First-principles data

NiLiI4, sheet by AM05 → calculated band gap Eg 0.00 eV
AlBiPAs (space group #25), external pressure of 2 GPa by PBEsol → calculated band gap Eg 0.00 eV
vanadium nitride (space group #194) by r2SCAN → calculated band gap Eg 0.00 eV [experimental value: VN (NaCl type, Fm-3m): band gap 0 eV (a metal, no gap)]
ZrNb2N3 (space group Immm), +1% biaxial strain in the (001) plane by LDA → calculated band gap Eg 0.00 eV
wurtzite Si0.5Ge0.5 (space group #186), +1% strain applied along the [1-100] axis by r2SCAN → calculated band gap Eg 0.55 eV [experimental value: Si0.5Ge0.5 (alloy, amorphous): optical gap 1.43 eV (film, hydrogenated a-Si,Ge:H, about 50 at.% Ge, magnetron sputtered, Tauc plot)]
ordered Ge0.5Si0.5O2 (space group #5) by PBE0 → calculated band gap Eg 6.76 eV
sulfur (space group #152), biaxially strained by +2.25% in the (0001) plane by HSE06@PBE → calculated band gap Eg 2.94 eV [experimental value: unstrained S (Fddd): band gap 2.6 eV (300 K)]
Fe2LuO4 (space group #12), biaxially strained by +2% in the (001) plane by PBE (remark: doubtful: the gap is so narrow that the bands may be crossed or inverted) → calculated band gap Eg 0.05 eV [experimental value: Fe2LuO4 (R-3m): optical gap 0.5 eV (roughly, the onset of charge transfer from Fe²⁺ to Fe³⁺, at an unstated temperature, from optical transmittance, on a single crystal)]
Al5InN6 (space group #8), biaxially strained by -1.2% in the (100) plane by HSE06@PBE → calculated band gap Eg 3.93 eV
MgSrS2 (space group #166), +1% strain applied along the [11-20] axis by LAK → calculated band gap Eg 3.36 eV
ZrSnS3Se (space group P3m1), -2.4% biaxial strain in the (0001) plane by HSE06 → calculated band gap Eg 0.81 eV
ordered LiBa0.5Sr0.5F3 (space group #123) by PBE0@PBE → calculated band gap Eg 9.79 eV
ordered Ge0.9Si0.1 (space group #119) by GFN1-xTB (tight binding) → calculated band gap Eg 0.00 eV
ZrSnO4 (space group C2) by r2SCAN → calculated band gap Eg 3.27 eV
tetragonal perovskite lead titanate, +1.6% strain applied along the [001] axis by PBE → calculated band gap Eg 1.95 eV
Hf3TiO8 (space group Cmmm) by HSE06 → calculated band gap Eg 3.22 eV
bismuth oxide (space group #164), external pressure of 3 GPa by GLLB-SC → calculated band gap Eg 2.61 eV [experimental value: Bi2O3 (α) at ambient pressure: band gap 2.85 eV (indirect)]
CaGaN (space group P4/nmm), -1.6% biaxial strain in the (001) plane by LDA → calculated band gap Eg 0.00 eV
HAlO2 (space group #205), initialized in the P213 phase by PBE → calculated band gap Eg 5.17 eV
Al3P2As (space group #156), -2.4% (0001) biaxial strain, out-of-plane dimension fixed by HSE06@PBE → calculated band gap Eg 1.80 eV
Sn3S5Se (space group #8) by HSE06@PBE (remark: doubtful: the k-points may have missed a band edge, or a crossing of bands) → calculated band gap Eg 1.74 eV
ScGaAlN3 (space group P3m1), on the lattice of ScInAlN3 by PBE → calculated band gap Eg 1.34 eV
Hf3S4Se2, sheet, uniaxially strained in-plane by +1%, normal to a shortest lattice vector by PBE0@PBE → calculated band gap Eg 2.47 eV
ordered W0.5Mo0.5S0.5Se1.5 (space group #156), under +3% shear between [1-100] and [11-20] by GW (G0W0 from LDA) (remark: doubtful) → calculated band gap Eg 0.71 eV